Simulation summary

Crystal; Symmetry; Case; Functional; Remark; Result; lab value
Ga3AlAs4; Pm; -; DFT-PBEsol; -; hole mass (harmonic mean over directions) 0.123 m_e; -
ordered MoSe1.75Te0.25; No. 8; +1% uniaxial strain along [001]; GFN1-xTB (tight binding); -; hole mass (harmonic mean over directions) 2.361 m_e; -
Na3CuO3; P42/mnm; +1.5% biaxial strain in the (110) plane; DFT (LDA); doubtful; hole mass (harmonic mean over directions) 6.058 m_e; -
Cs2SnI6; Fm-3m; -2.25% uniaxial strain along [111], other dimensions held; TPSS; doubtful; hole mass (harmonic mean over directions) 0.961 m_e; -
O4Y2Zn; No. 160; -3% biaxial strain in the (11-20) plane; revPBE; doubtful; hole mass (harmonic mean over directions) 2.147 m_e; -
AlN6Sc5; No. 12; -0.5% uniaxial strain along [100]; DFT-PBE; doubtful: the gap is so narrow that the bands may be inverted; hole mass (harmonic mean over directions) 0.403 m_e; -
MgO (magnesium monoxide); No. 225; +3% uniaxial strain along [111], other dimensions held; DFT (LDA); -; "hole mass (harmonic mean over directions) 0.846 m_e; energy relative to the unstrained cell 8.883 meV/atom; uniaxial stress, positive in tension 10.87 GPa"; -
ordered MgSn0.5Si0.5N2; No. 82; +1% biaxial strain in the (001) plane; PBE+D3; -; hole mass (harmonic mean over directions) 1.030 m_e; -
B2N3Sc; No. 42; -; DFT (LDA); doubtful: the gap is so narrow that the bands may be inverted; hole mass (harmonic mean over directions) 1.024 m_e; -
Hf3O8Sn; No. 38; -; SCAN; doubtful; hole mass (harmonic mean over directions) 1.530 m_e; -
ordered Ga0.5Al0.5BN2; No. 38; +2% uniaxial strain along [100]; DFT (LDA); -; hole mass (harmonic mean over directions) 0.656 m_e; -
F4MnNi; No. 65; +1% biaxial strain in the (001) plane; DFT-PBEsol; doubtful; hole mass (harmonic mean over directions) 2.940 m_e; -
ordered Hf0.25Zr0.75O2; No. 47; on the lattice of HfTi3O8; DFT-PBE; -; hole mass (harmonic mean over directions) 1.892 m_e; -
3R-moly disulfide; -; -; PBE+D3(BJ); -; hole mass (harmonic mean over directions) 0.686 m_e; MoS2 (2H, P63/mmc): hole mass = 0.8 m_e (in the basal plane, 20 K, ARPES)
HfKLaO6Pb; No. 216; -; DFT-PBEsol; doubtful; hole mass (harmonic mean over directions) 1.369 m_e; -
cubic lead hafnium oxide; -; -; DFT (LDA); doubtful; hole mass (harmonic mean over directions) 1.666 m_e; -